Computed values

Crystal, Space group, System, lab value, Method, Result
CuCrO4, Cmcm, -, -, r²SCAN+U, atomic volume 11.6 Å³/atom
K2PaF7, C2/c, -, volume = 15.44 Å³/atom (diffraction), r²SCAN, atomic volume 15.3 Å³/atom
AsRhV, #189, -, -, r²SCAN, maximum magnetic moment on an individual atom 2.00 μ_B; saturation magnetic polarisation Js 0.00 T; absolute spin polarisation at the Fermi level 0.0 %; energy gain of the FM state over the most stable alternative spin configuration -124 meV per magnetic atom
fourfold vacancy beside Sn in ZrO2 at Δμ(O) = −3 eV, -, -, -, "Our DFT code (r²SCAN, Freysoldt)", optical ionization energy of the first trapped electron 3.26 eV; U (correlation energy) -0.641 eV
NiPtBe2, Fm-3m, -, -, GGA-PBE, magnetic moment 0.00 μB/atom
(001)-oriented tin dichloride difluoride surface, #139, against: InP, -, r²SCAN+rVV10, ionisation potential (IP) with the slab's exchange-correlation functional 8.46 eV; electron affinity χ at the slab's level of theory 5.44 eV
BaAu2SnS4, I222, -, -, r²SCAN+rVV10, atomic volume 25.9 Å³/atom
potassium tetrafluorozincate, #139, -, -, "a hybrid's calculation of manganese's light (HSE06 ΔSCF on r²SCAN+U's structure, scaled to measurement)", emission energy Eem of Mn²⁺ 2.10 eV
AcPbPd₂, #225, -, -, r²SCAN+rVV10, formation enthalpy -0.60 eV per atom
"MoTe2, doped with 10^20.52 cm⁻³ Nb, grown at 650 °C with anion share 0.3", -, -, -, our DFT code (r²SCAN), log10 p (cm^-3) 20.52; acceptor ionization energy 0.0649 eV; base-10 logarithm of the equilibrium solubility in cm⁻³ 20.89; dopant supersaturation -0.151 eV
(110)-oriented magnesium orthosilicate surface, #227, -, -, r²SCAN, surface energy 1.94 J/m2
C₄Hf₂Nb₃, #12, -, -, r²SCAN, energy above the lowest-energy combination of other phases 11 meV per atom
La2O2BrCl, P4mm, -, -, r²SCAN, atomic volume 20.7 Å³/atom
BaO₇Te₂, #139, spin polarisation off, -, r²SCAN+rVV10, formation enthalpy -1.28 eV per atom
NaP₄Pd₄Rb, #26, -, -, r²SCAN, crystallographic density Dx 5.02 g/cc; energy above the lowest-energy combination of other phases 59 meV per atom; cohesive energy (E_coh) 3.70 eV per atom; electronic density of states at the Fermi level N(EF) 0.24 per eV per atom
Co4Zn5Ge3, P4mm, -, -, r²SCAN, atomic volume 13.7 Å³/atom
LaNi₄Th, #65, interstitial H atom (Hᵢ), -, r²SCAN, binding energy of a single interstitial H atom 0.73 eV; effective volume of one added hydrogen atom 6.6 Å3; M_tot(host cell + one H atom) − M_tot(host cell) 0.00 μ_B
CrB-type vanadium monoboride, #63, -, "band gap = 0 eV (metallic, no gap)", GGA-PBE, theoretical electronic band gap 0.00 eV
"Si: silicon with 1 B and 2 Sb added, and 2 Si removed, structure 87efaa", -, -, -, our DFT code (PBEsol), relative energy (starting structure = 0) -0.25 eV
C₁₁H₉O₁₀, #148, -, -, r²SCAN, formation enthalpy -0.74 eV per atom
Ag₂CdIn₂S₅, #4, -, -, a fit to the RPA's screening (on r²SCAN's bands), inverse screening length 1.22 Å⁻¹
(20-5)-oriented Ca₃H₂La₈N₉ surface, #12, -, -, r²SCAN+rVV10, surface energy 0.88 J/m2
W Σ5(310) with two B, -, -, -, VASP (PBEsol), work of separation W_sep 6.89 J/m2; excess volume per GB area ΔV/A 0.463 angstrom
cadmium metaborate, #173, -, -, r²SCAN with spin-orbit coupling, "VBM spin splitting (r2SCAN) 8 meV; conduction-band-edge spin splitting calculated with r²SCAN 0.000 meV; r2SCAN Rashba coefficient αR at the CBM 0.00 eV Å; ΔE_valley (VBM, r2SCAN) 0.000 meV"